r²SCAN+rVV10 run on Cs2UO4 (Pnma), (110) surface (remark: perhaps lowered by a distortion) finished: E_surf = 0.40 J/m2
r²SCAN run on monoclinic calcium lutetium zirconium nitride CaLu₄ZrN₆ (C2/m) finished: magnetic moment = 0.00 μB per atom
HSE06 run on trigonal Sr₁₀(O₂)(PO₄)₆ (P-3) finished: calculated minimum vertical gap between the valence and conduction bands = 4.64 eV, calculated band gap with SOC = 4.62 eV
r²SCAN run on orthorhombic Mn₂Co₃Al intermetallic (Cmmm) finished: root mean square Fermi velocity = 3.61 10⁵ m/s, a-axis plasma energy ħω_p = 3.70 eV, unscreened plasma frequency along b = 2.34 eV, intraband plasma frequency for c-axis polarisation = 3.62 eV
r²SCAN run on rhombohedral zirconium gold nitride Zr₂Au₂N (R-3m) finished: modulus of rigidity = 64 GPa, Young's modulus (Y) = 168 GPa
HSE06 run on triclinic barium vanadium oxide Ba₂V₂O₇ (P-1) finished: magnetic moment = 0.00 μB per atom
r²SCAN run on tetragonal Ba₃Ho₂O₅Cl₂ (001) surface (I4/mmm) finished: E_surf = 0.17 J/m2
r²SCAN run on CaAl4 (I4/mmm) finished: modulus of rigidity = 27 GPa, Young's modulus (Y) = 70 GPa
r²SCAN run on hexagonal niobium aluminum carbide Nb₃Al₂C₂ (P-6m2) finished: modulus of rigidity = 79 GPa, Young's modulus (Y) = 204 GPa
r²SCAN run on monoclinic lead thorium hafnium sulfide Pb₂ThHfS₆ (001) surface (P2₁/c) finished: E_surf = 0.45 J/m2
HSE06 run on trigonal lithium thallium lanthanum telluride Li₆TlLa₃Te₈ (P-3m1) finished: calculated band gap Eg = 1.23 eV
HSE06 with spin-orbit coupling run on CuHgZnAlTe4 (I-4) finished: SOC-induced band gap narrowing (HSE06) = 0.27 eV
r²SCAN run on tetragonal ordered Mg₀.₅Zn₀.₅AlAsTe (001) surface (P-42₁m) finished: ionization energy = 5.57 eV
r²SCAN+rVV10 run on hexagonal ArHgXe₃₄ (21-31) surface (P-6m2) finished: E_surf = 0.07 J/m2
r²SCAN+D4 run on monoclinic YSc₃Hf₅Ge₈Se₂₄ (Cm) finished: atomic volume = 25.5 Å3/atom
r²SCAN run on trigonal iridium palladium antimonide Ir₃Pd₁₃Sb₁₆ (P-3m1) finished: B0 = 122 GPa
r²SCAN+U run on triclinic AgCu₅Ge₅BO₁₈ (P1) finished: enthalpy of formation = -1.39 eV per atom
r²SCAN run on tetragonal Zn₂PI (I-42d) finished: crystallographic density Dx = 4.66 g/cm³, decomposition energy ΔEd (compound minus competing phases) = -12 meV atom⁻¹, E_coh per atom = 2.35 eV per atom
r²SCAN+U run on Ni31MnO32 (P2/m) finished: enthalpy of formation = -1.25 eV per atom
SCAN run on cubic bismuth manganese oxide Bi₄Mn₆O₁₉ (I23) finished: atomic volume = 11.1 Å3/atom
r²SCAN, against HSE06's band edges run on orthorhombic barium tin sulfide Ba₃SnS₅ (Pnma), Sn-site In finished: donor ionization energy = 2.19 eV, dopant acceptor level above the VBM = 0.87 eV, deepest defect energy level (above the VBM or below the CBM, whichever is closer) = 0.87 eV
r²SCAN run on rhombohedral manganese oxide Mn₂O₃ (R-3) finished: B0 = 184 GPa [experiment: Mn2O3 (Ia-3): bulk modulus = 169.1 GPa (powder, synchrotron X-ray diffraction in a diamond anvil cell)]
r²SCAN run on orthorhombic LaAl₃ intermetallic (Cmcm), (111) slab finished: E_surf = 1.07 J/m2
r²SCAN run on Zr19N20 (P-3m1), (0001) surface finished: E_surf = 0.19 J/m2
r²SCAN, against HSE06's band edges run on monoclinic RbCuGaAlS₄ (C2/c), S-site P finished: donor ionization energy = 2.32 eV, acceptor energy level EA measured from the top of the valence band = 1.39 eV, deepest defect energy level (above the VBM or below the CBM, whichever is closer) = 1.39 eV, defect capture barrier Eb (classical) = 1.29 eV
r²SCAN run on trigonal strontium lanthanum aluminum oxide SrLa₂Al₃O₉ (20-21) surface (P-3m1) finished: E_surf = 1.43 J/m2
r²SCAN run on tetragonal Ta₂RuAu intermetallic (P4/nmm) finished: B0 = 215 GPa
r²SCAN run on orthorhombic Hf₂ZnGa₃ intermetallic (Cmmm) finished: enthalpy of formation = -0.45 eV per atom
r²SCAN run on monoclinic mercury titanium oxide HgTiO₃ (P2₁/c) finished: atomic volume = 13.9 Å3/atom
r²SCAN run on hexagonal BaPdPt₂ intermetallic (P6₃/mmc) finished: modulus of rigidity = 46 GPa, Young's modulus (Y) = 122 GPa
HSE06+D3 run on rhombohedral CdAlSbS (R3m) finished: magnetic moment = 0.00 μB per atom
r²SCAN run on GaVO4 (C2/m) finished: enthalpy of formation = -2.31 eV per atom